Computed values

TaRuAs (space group F-43m), (111)-plane biaxial strain: -1.5% / MGGAC / computed minimum direct band gap: 1.653 eV
Sc2GeSb2Te7 (space group P-3m1), (0001)-plane biaxial strain: +1% / DFT-LDA (remark: doubtful: the gap is so narrow that the bands may be crossed or inverted) / computed minimum direct band gap: 0.421 eV
CsRb2NbSe3Te (space group Cm), +3% [010] uniaxial strain, lateral dimensions fixed / HSE06 hybrid DFT / computed minimum direct band gap: 2.622 eV
RbKSb2S4 (space group C2), (001)-plane biaxial strain: -0.8% / r2SCAN meta-GGA / computed minimum direct band gap: 1.998 eV
NaLa2AgTe4 (space group P2/m) / B3LYP / computed minimum direct band gap: 2.625 eV
LiTlBr2 (space group Cmcm) / DD-r²SCANH / computed minimum direct band gap: 5.351 eV
AlB5P5As (space group Pm), +1% strain applied along the [010] axis / HSE06 hybrid DFT / computed minimum direct band gap: 0.888 eV
RbIF2 (space group P63/mmc) / vdW-DF3-opt1 / computed minimum direct band gap: 1.831 eV
GaSi2HS (space group P3m1) / HSE06 hybrid DFT / computed minimum direct band gap: 1.967 eV
Zn2Cd2Se3Te (space group Pm) / evGW0@r²SCAN / computed minimum direct band gap: 1.406 eV
ZnBr2 (space group P-3m1) / rVV10 / computed minimum direct band gap: 2.751 eV
SrIn2O4 (space group Pnma) / optB88-vdW / computed minimum direct band gap: 2.040 eV; vs experiment: band gap = 3.67 eV (orthorhombic, powder, diffuse reflectance)
LiSr2CuO4 (space group P4/mmm) / r2SCAN meta-GGA / computed minimum direct band gap: 1.073 eV
KInO2 (space group R3m), at the lattice parameters of KScO2 / RS-DDH / computed minimum direct band gap: 4.925 eV
zincblende CdSe (space group F-43m), -1.6% strain applied along the [111] axis / DD-r²SCANH / computed minimum direct band gap: 1.493 eV; vs experiment: unstrained CdSe (sphalerite, F-43m): band gap = 1.7 eV (300 K, direct)
Mg2SrS3 (space group P-3m1) / B1WC / computed minimum direct band gap: 3.894 eV
Mg3SSe2 (space group Immm) / DFT (PBEsol) / computed minimum direct band gap: 1.961 eV
AlB3P4 (space group Cm) / HSE06 hybrid DFT / computed minimum direct band gap: 1.591 eV
Ba2GaO3Br (space group P4/nmm), at the lattice parameters of Ba2InO3Br / DD-r²SCANH / computed minimum direct band gap: 3.973 eV
RbCd4P2As (space group R-3m), (0001)-plane biaxial strain: +1.5% / HSE06 hybrid DFT / computed minimum direct band gap: 0.465 eV
BaMg2P2 (space group I4/mmm) / DFT-LDA / computed minimum direct band gap: 0.969 eV
CF5NS2 (space group P-1) / HSE06+D3(BJ) / computed minimum direct band gap: 4.754 eV
Zn3WN4 (space group I-42m) / DFT (PBEsol) / computed minimum direct band gap: 2.256 eV
MgBi2HfO6 (space group R3) / HSE06 hybrid DFT / computed minimum direct band gap: 4.453 eV
Ba2Cu2Cd2S5 (space group C2/m), -2% strain applied along the [001] axis / r2SCAN meta-GGA / computed minimum direct band gap: 1.493 eV; vs experiment: unstrained Ba2Cu2Cd2S5 (C2/m): band gap = 2.21 eV (UV-vis diffuse reflectance)
SrTiSi2O7 (space group Cmcm), +1.5% [001] uniaxial strain, lateral dimensions fixed / GW (G0W0@HSE06) / computed minimum direct band gap: 7.371 eV
Li2O (space group Pnma), -2.4% biaxial strain in the (001) plane / HSE06 hybrid DFT / computed minimum direct band gap: 7.825 eV
Au2Al2Se3Te (space group C2) / DD-r²SCANH / computed minimum direct band gap: 2.097 eV
BaAg2SnS2Se2 (space group C2), +2% biaxial strain in the (001) plane, other dimensions held / HSE06 hybrid DFT / computed minimum direct band gap: 1.844 eV / strain energy per atom: 4.380 meV/atom / average of the two in-plane principal stresses (tension taken as positive): 1.204 GPa
Li2AgBiF6 (space group R3) / r2SCAN meta-GGA / computed minimum direct band gap: 4.062 eV
GaAl2N3 (space group P63mc), (0001)-plane biaxial strain: +0.5% / HSE03 / computed minimum direct band gap: 4.309 eV; vs experiment: GaAl2N3 (alloy, P63mc): band gap = 4.87 eV (film, optical transmittance and reflectance)
CaP3 (space group C2/m) / HSE06 hybrid DFT / computed minimum direct band gap: 1.300 eV